Simulation summary

When CsK2Li3Se3O12 (Imm2) is calculated with SevenNet-0 (machine-learned potential), the average volume per atom is 19.5 Å³ per atom.
When SrCaMg<sub>4</sub>As<sub>2</sub>P<sub>2</sub> (Cmmm) is calculated with r2SCAN meta-GGA, the average volume per atom is 22.9 Å³ per atom.
We ran rev-vdW-DF2 on kermesite (Sb<sub>2</sub>OS<sub>2</sub>) and found that its average volume per atom is 21.8 Å³ per atom. Measurements on it find a volume of 21.36 Å³/atom (diffraction).
When Co<sub>6</sub>NiPd (Pmm2) is calculated with DFT (PBEsol), the average volume per atom is 11.0 Å³ per atom.